We ran r2SCAN+SOC on Mg1 Rh2 Si1 (space group Fm3̄m, No. 225) and found that its cell volume per atom is 13.2 Å³/atom.
When Al3 Co4 W1 (space group I4/mmm, No. 139) is calculated with SevenNet-l3i5 (machine-learned potential), the cell volume per atom is 12.5 Å³/atom.
We ran Stillinger-Weber (force field) on Hg5 Se2 Te3 (space group R3m, No. 160) ([11̄00] axis strained uniaxially by +1.5%) and found that its cell volume per atom is 31.5 Å³/atom.
When Rh (metallic rhodium) (space group P6₃/mmc, No. 194) ((0001)-plane biaxial strain: -2%) is calculated with PET-OMat-S (machine-learned potential), the cell volume per atom is 13.7 Å³/atom. Experimentally, unstrained Rh (Fm-3m) has a volume of 13.75 Å³/atom (diffraction).